Computed values

formula	symmetry	system	functional	cell volume per atom [Å³ per atom]	measured
Co2NiSi6	I4/mmm	ε_[100] = +1%, uniaxial	DFT (r2SCAN)	12.7	-
ordered Ba0.5Sr0.5TiO3	P4mm	-	DFT (PBE)	12.8	-
NaLiNb2O6	R3	-1.5% biaxial strain in the (11-20) plane	DFT (PBEsol)	11.7	-
coesite (silicon(IV) oxide)	-	-	PBE+D3	11.6	volume 12.71 Å³/atom (diffraction)
ordered SnS1.5Se0.5	P3m1	(0001) plane strained biaxially by +1%	optB88-vdW	24.9	-
YScLa2O6	P-3m1	-	DFT (PBE)	16.5	-
ordered W0.25Mo0.75Ru3	Pmm2	-	PET-OMat-S (machine-learned potential)	14.3	-
hcp Y	P63/mmc	+0.75% uniaxial strain along [11-20]	DFT (r2SCAN)	33.7	unstrained Y (P63/mmc): volume 33.01 Å³/atom (diffraction)